With HSE12s, we obtain for the Co₃PtNi₂ (100) surface in No. 12 (11.4 Å thick layer) a density of states within about 0.2 eV of the Fermi energy of 0.238 states/eV per atom and a spin polarisation of the electronic states near the Fermi level of -4.01 %.
With PET-OMat-S (machine-learned potential), we obtain for In substituting for Sn in Rh7Sn in Fm-3m (1 in 4) an energy of substitution of 0.4 eV.
Calculations on Ca substituting for Pd in Pd in Fm-3m (1 in 27) with GGA-PBEsol yield a density of states within about 0.4 eV of the Fermi energy of 1.560 states/eV per atom.
With r²SCAN, we obtain for Al on the B site (8-fold site) in CaW₂B₆ in No. 71 (sublattice concentration 1/18) a density of states within about 0.4 eV of the Fermi energy of 0.285 states/eV per atom.
With HSE, we obtain for In on the Pd site (site 2 of 2) in D022 VPd₃ (sublattice concentration 1/24) a density of states within about 0.4 eV of the Fermi energy of 0.374 states/eV per atom, a spin polarisation of the electronic states near the Fermi level of 3.97 % and a largest atomic spin magnetic moment of 2.189 Bohr magnetons.
Calculations on a slab model of the (110) surface of Ca₅PdAu₄ (thickness ~8 Å, Li replacing the outermost Au atoms) with r²SCAN yield a density of states within about 0.2 eV of the Fermi energy of 0.744 states/eV per atom.
Calculations on a (100) film of Rb2NbO3F (about 10 Å thick, with K for the outermost Rb) with HSE yield an ionization potential (IP) of 5.0 eV.
With MACE-MPA-0 (machine-learned potential), we obtain for Fe2CrCSn in P4/mmm a bulk modulus B of 157 GPa.
Calculations on Sr₂CuPAs in No. 36 with BEEF-vdW yield a density of states within about 0.4 eV of the Fermi energy of 0.523 states/eV per atom.
Calculations on Se on the Bi site in cubic potassium bismuthide (sublattice concentration 1/8) with r²SCAN (remark: doubtful) yield an energy of substitution of -0.6 eV.
Calculations on Ga₄Al₂N₃As₂P in No. 146 with SevenNet-l3i5 (machine-learned potential) yield a C44 of 22.26 GPa, a largest normal-mode wavenumber at the simulation cell's Brillouin-zone center of 488.6 cm-1, a formation energy referenced to the R3 phases of Ga₄Al₂N₃P₃ and Ga₄Al₂N₃As₃ of -2.173 meV per atom, a VRH Poisson's ratio of 0.350, a HV (empirical estimate) of 3.733 GPa and a longitudinal sound speed in the polycrystalline material of 4.773 km/s.
With HSE, we obtain for CsZnAs in No. 12 a calculated band gap of 1.7 eV.
With GGA-PBEsol, we obtain for the YZn₂Sn₂ (001) surface in No. 63 (4.3 Å thick layer) a surface energy σ of 1.0 J m⁻².
Calculations on the In₄GeS₃ (100) surface in No. 139 (11.2 Å thick layer) with PET-MAD-S 1.6 (machine-learned potential) yield a surface energy σ of 0.3 J m⁻².
With HISS, we obtain for a (110)-oriented surface of CuV₂O₆ (copper metavanadate) in No. 2 (9.6 Å thick layer) an ionization potential (IP) of 9.9 eV.
Calculations on orthorhombic copper germanate with rev-vdW-DF2 yield a cell volume per atom of 12 Å³ per atom. As measured, it has a volume of 11.95 Å³/atom (diffraction).
With r²SCAN, we obtain for a neutral Au vacancy defect (next to 1 Au, 5 Hf and 4 Rh) in Hf₂RhAu₃ in No. 99 (calculated in a cell of 24 atoms) an average outward breathing displacement of the defect's nearest neighbours of -0.044 angstrom and a maximum displacement of a host atom from its unrelaxed position of 0.171 angstrom.
With HSE, we obtain for a neutral N vacancy (next to 2 Hf and 4 Sc) in MgSc6HfN8 in C2/m (48-atom cell, from the pure elements) (remark: doubtful: it includes the strain energy of another functional's geometry) a ΔEf of 3.9 eV.
Calculations on a neutral Au vacancy defect (site 4 of 4) in Au₈In₃ in No. 12 (In-rich case, periodic cell with 33 atoms) with GGA-PBEsol yield a ΔEf of 0.1 eV.
With MACE-MPA-0 (machine-learned potential), we obtain for W on the Ti site (site 1 of 2) in Ni3Ti-type TiPt₃ (sublattice concentration 1/8) an energy of substitution of 2.7 eV.
Calculations on As on the Te site (site 2 of 2) in Ge₆SSe₃Te₂ in No. 1 (sublattice concentration 1/8) with PET-MAD-S 1.6 (machine-learned potential) yield an energy of substitution of 0.3 eV.
Calculations on CaV2O5 in P21/m with OFR2 yield a calculated largest eigenvalue gap in the neighborhood of the Fermi level of 2.039 eV and a calculated E_gap (HOMO-LUMO) of 0.926 eV.
Calculations on O on the N site (site 1 of 4) in Hf₂Ti₅N₇ in No. 166 (O doping level: 3.57%) with r²SCAN yield a unit-cell edge length a of 3.057 angstrom, a cell parameter along the c axis of 52.45 angstrom, a doped-site bond distance d_avg, averaged over the 6 nearest neighbours of 2.288 angstrom and a volume change per atom of -0.011 %.
With rev-vdW-DF2, we obtain for an isolated sheet of rhombohedral bismuth telluride (1L) an ionization potential (IP) of 5.6 eV. In the lab, Bi2Te3 (R-3m) shows an ionisation energy of 5.3 eV (photoemission threshold).
Calculations on the U₂Rh₂In (100) surface in No. 127 (11.3 Å thick layer) with r²SCAN yield a density of states within about 0.2 eV of the Fermi energy of 1.155 states/eV per atom, a spin polarisation of the electronic states near the Fermi level of 50.59 % and a largest atomic spin magnetic moment of 2.571 Bohr magnetons.
Calculations on Zn on the Cu site in MgCu₂F₈ in No. 97 (sublattice concentration 1/8) with mBEEF yield a total spin magnetic moment of the cell of 1 Bohr magnetons and a largest atomic spin magnetic moment of 0.245 Bohr magnetons.
Calculations on the Ba₂CaAu (112̄0) surface in No. 160 (6.7 Å thick layer) with HSE yield a calculated band gap of 0.0 eV.
With GGA-PBEsol, we obtain for a neutral interstitial H atom in rutile ruthenium(IV) oxide (calculated in a cell of 24 atoms) a density of states within about 0.4 eV of the Fermi energy of 0.634 states/eV per atom.
With r²SCAN, we obtain for Br on the Se site in Cs₂NbSeCl₅ in No. 107 (sublattice concentration 1/4) a total spin magnetic moment of the cell of 1 Bohr magnetons and a largest atomic spin magnetic moment of 0.718 Bohr magnetons.
With r²SCAN+rVV10, we obtain for the NiCu₂Al₃ (101) surface in No. 123 (11.2 Å thick layer) a vacuum work function of 4.3 eV.
Calculations on Cr substituting for Ga (site 1 of 2) in γ-GaSe in R3m (1 in 14) with r²SCAN+rVV10 yield a total spin magnetic moment of the cell of 3 Bohr magnetons and a largest atomic spin magnetic moment of 3.182 Bohr magnetons.
Calculations on Pd3In in Pm-3m with vdW-DF-C09 yield a density of states within about 0.2 eV of the Fermi energy of 0.803 states/eV per atom and a ⟨vF⟩ of 3.499 10⁵ m/s.